Simulation summary

Within hybrid DFT (HSE06), Ca2HgNSb (space group P4/mmm) (remark: without LO-TO splitting) is found to have a highest Γ-point phonon frequency of 447 1/cm. Within DFT (PBEsol), SrCO3 (space group Imm2) (remark: without LO-TO splitting) is found to have a highest Γ-point phonon frequency of 1444 1/cm. As measured, SrCO3 (Pnma) has a highest zone-centre phonon of 1546 cm⁻¹ (298 K, Raman spectroscopy).